copper (Cu)
functional: r2SCAN
C44: 91.18 GPa
Hill-averaged Poisson ratio: 0.341
polycrystalline P-wave velocity: 5.075 km/s
vt (polycrystal): 2.492 km/s
elastic Debye temperature θD: 369.2 K
expt.: C44 75 GPa (from elastic measurements), Poisson's ratio 0.343 (A1 (fcc)), longitudinal speed of sound 4700 m/s, or 4.7 km/s (typical value), transverse speed of sound 2300 m/s, or 2.3 km/s (298 K), Debye temperature 343 K (calorimetric, low temperature)

SnSi5C6 (space group P3m1)
functional: PET-OMat-S (machine-learned potential)
C44: 127.5 GPa

double perovskite Cs2AgSbBr6 (space group Fm-3m)
functional: PBE+D3
C44: 10.42 GPa
Hill-averaged Poisson ratio: 0.310
polycrystalline P-wave velocity: 3.061 km/s
vt (polycrystal): 1.607 km/s
elastic Debye temperature θD: 161.6 K

wurtzite aluminum monophosphide
functional: GFN1-xTB (tight binding)
C44: 30.64 GPa

cubic B4P3N (space group P-43m)
functional: r2SCAN
C44: 219.5 GPa
Hill-averaged Poisson ratio: 0.125
Vickers hardness (empirical model): 29.49 GPa
polycrystalline P-wave velocity: 12.18 km/s
vt (polycrystal): 7.970 km/s
elastic Debye temperature θD: 1201 K

Cu2GaAlO4 (space group P-3m1)
functional: SevenNet-l3i5 (machine-learned potential)
C44: 32.47 GPa
Hill-averaged Poisson ratio: 0.327
polycrystalline P-wave velocity: 6.707 km/s
vt (polycrystal): 3.399 km/s
elastic Debye temperature θD: 513.6 K

tetragonal Ag2GaFeTe4 (silver gallium iron telluride) (space group I-4)
functional: PET-OMat-S (machine-learned potential)
C44: 15.29 GPa

tetragonal La2PN (space group P4/mmm), same cell size and shape as Y2PN
functional: MACE-MPA-0 (machine-learned potential)
C44: 33.53 GPa
Hill-averaged Poisson ratio: 0.343
polycrystalline P-wave velocity: 6.110 km/s
vt (polycrystal): 2.984 km/s
elastic Debye temperature θD: 373.8 K

rhombohedral Ba2Hf7Se16 (barium hafnium selenide) (space group R-3)
functional: SevenNet-l3i5+D3(BJ) (machine-learned potential)
C44: 24.57 GPa
Hill-averaged Poisson ratio: 0.323
polycrystalline P-wave velocity: 3.612 km/s
vt (polycrystal): 1.848 km/s
elastic Debye temperature θD: 209.4 K

trigonal Hg2SSe (space group P3m1)
functional: Stillinger-Weber (force field)
C44: 19.16 GPa
Hill-averaged Poisson ratio: 0.340
polycrystalline P-wave velocity: 3.313 km/s
vt (polycrystal): 1.631 km/s
elastic Debye temperature θD: 182.7 K

trigonal In3P2Sb (space group P3m1)
functional: PET-OMAD-S+D3(BJ) (machine-learned potential)
C44: 23.22 GPa
Hill-averaged Poisson ratio: 0.317
Vickers hardness (empirical model): 3.748 GPa
polycrystalline P-wave velocity: 4.161 km/s
vt (polycrystal): 2.154 km/s
elastic Debye temperature θD: 238.3 K

trigonal GaAl2N2As (space group P3m1)
functional: PET-OMat-S (machine-learned potential)
C44: 46.39 GPa

trigonal HgZn2STe2 (space group P3m1)
functional: r2SCAN
C44: 18.49 GPa
Hill-averaged Poisson ratio: 0.328
polycrystalline P-wave velocity: 3.481 km/s
vt (polycrystal): 1.760 km/s
elastic Debye temperature θD: 194.7 K

trigonal In3Sb2As (space group P3m1)
functional: SevenNet-l3i5 (machine-learned potential)
C44: 12.66 GPa
Hill-averaged Poisson ratio: 0.343
Vickers hardness (empirical model): 2.132 GPa
polycrystalline P-wave velocity: 3.319 km/s
vt (polycrystal): 1.624 km/s
elastic Debye temperature θD: 167.2 K

cubic Pd-Cd compound PdCd3 (space group Pm-3m)
functional: PBE
C44: 37.80 GPa
Hill-averaged Poisson ratio: 0.370
polycrystalline P-wave velocity: 3.464 km/s
vt (polycrystal): 1.571 km/s
elastic Debye temperature θD: 196.7 K

tetragonal zirconium orthogermanate (ZrGeO4) (space group I-4m2)
functional: MACE-MPA-0 (machine-learned potential)
C44: 46.66 GPa
Hill-averaged Poisson ratio: 0.354
polycrystalline P-wave velocity: 6.948 km/s
vt (polycrystal): 3.303 km/s
elastic Debye temperature θD: 470.9 K

trigonal Hg3ZnS2Se2 (space group P3m1)
functional: MACE-MPA-0 (machine-learned potential)
C44: 11.85 GPa
Hill-averaged Poisson ratio: 0.366
polycrystalline P-wave velocity: 2.989 km/s
vt (polycrystal): 1.374 km/s
elastic Debye temperature θD: 153.5 K

L10 NiFe (space group P4/mmm)
functional: PET-OMat-S (machine-learned potential)
C44: 121.6 GPa
Hill-averaged Poisson ratio: 0.287
polycrystalline P-wave velocity: 5.788 km/s
vt (polycrystal): 3.163 km/s
elastic Debye temperature θD: 469.4 K
expt.: NiFe (alloy, Fm-3m): Debye temperature 419 K (from elastic constants, from low-temperature single-crystal elastic constants)

HfZrGe2O8 (space group P422)
functional: PET-OMat-S (machine-learned potential)
C44: 53.18 GPa
Hill-averaged Poisson ratio: 0.344
polycrystalline P-wave velocity: 6.707 km/s
vt (polycrystal): 3.268 km/s
elastic Debye temperature θD: 499.2 K

hexagonal Zr2AgC (zirconium silver carbide) (space group P63/mmc)
functional: PET-OMat-S (machine-learned potential)
C44: 30.80 GPa
Hill-averaged Poisson ratio: 0.321
polycrystalline P-wave velocity: 4.854 km/s
vt (polycrystal): 2.494 km/s
elastic Debye temperature θD: 320.7 K

cubic KPbCl3
functional: PBE
C44: 3.55 GPa
Hill-averaged Poisson ratio: 0.336
polycrystalline P-wave velocity: 3.224 km/s
vt (polycrystal): 1.602 km/s
elastic Debye temperature θD: 160.8 K

trigonal HfZrVN3 (hafnium zirconium vanadium nitride) (space group P3m1)
functional: PET-MAD-S 1.6 (machine-learned potential)
C44: 179.1 GPa
Hill-averaged Poisson ratio: 0.252
polycrystalline P-wave velocity: 6.707 km/s
vt (polycrystal): 3.863 km/s
elastic Debye temperature θD: 577.1 K

trigonal MgZn3S4 (magnesium zinc sulfide) (space group P3m1), same cell size and shape as CdZn3S4
functional: PET-MAD-S 1.6+D3(BJ) (machine-learned potential)
C44: 23.73 GPa

La2CoGeO6 (space group P4/mmm)
functional: MACE-MPA-0 (machine-learned potential)
C44: 52.20 GPa

rhombohedral Cd5S2SeTe2 (space group R3m)
functional: PET-MAD-S 1.6 (machine-learned potential)
C44: 13.46 GPa
Hill-averaged Poisson ratio: 0.351
polycrystalline P-wave velocity: 3.542 km/s
vt (polycrystal): 1.696 km/s
elastic Debye temperature θD: 183.2 K

chalcopyrite zinc tin diarsenide (space group I-42d)
functional: LDA
C44: 42.91 GPa
Hill-averaged Poisson ratio: 0.282
polycrystalline P-wave velocity: 4.383 km/s
vt (polycrystal): 2.415 km/s
elastic Debye temperature θD: 274.4 K
expt.: transverse speed of sound 2.49 km/s, Debye temperature 266.4 K (calorimetric, extrapolated to 0 K, heat capacity)

rocksalt tin antimonide (space group Fm-3m)
functional: PBEsol
C44: 15.86 GPa
Hill-averaged Poisson ratio: 0.293
polycrystalline P-wave velocity: 3.711 km/s
vt (polycrystal): 2.007 km/s
elastic Debye temperature θD: 219.0 K
expt.: SnSb (rhombohedral, incommensurately modulated superlattice, R-3m): Debye temperature 208 K (calorimetric, specific heat)

PbSnSe2 (space group R-3m), on the lattice of PbSnS2
functional: PBEsol
C44: 72.67 GPa

hexagonal Ta4InAlC2 (tantalum indium aluminum carbide) (space group P-6m2)
functional: PET-OMat-S (machine-learned potential)
C44: 123.3 GPa

platinum (Pt)
functional: PBEsol
C44: 79.01 GPa
Hill-averaged Poisson ratio: 0.393
polycrystalline P-wave velocity: 4.197 km/s
vt (polycrystal): 1.762 km/s
elastic Debye temperature θD: 240.6 K
expt.: C44 76.5 GPa (single crystal, 300 K), Poisson's ratio 0.39 (298 K, annealed), longitudinal speed of sound 4.15 km/s, transverse speed of sound 1.67 km/s (polycrystal, 293 K), Debye temperature 225 K (average value)

rhombohedral BaFe2TiO6 (barium iron titanium oxide) (space group R3)
functional: PET-OMat-S (machine-learned potential)
C44: 37.15 GPa
Hill-averaged Poisson ratio: 0.319
polycrystalline P-wave velocity: 6.299 km/s
vt (polycrystal): 3.250 km/s
elastic Debye temperature θD: 469.0 K

ScInN2 (space group R-3m)
functional: MACE-MPA-0+D3(BJ) (machine-learned potential)
C44: 93.09 GPa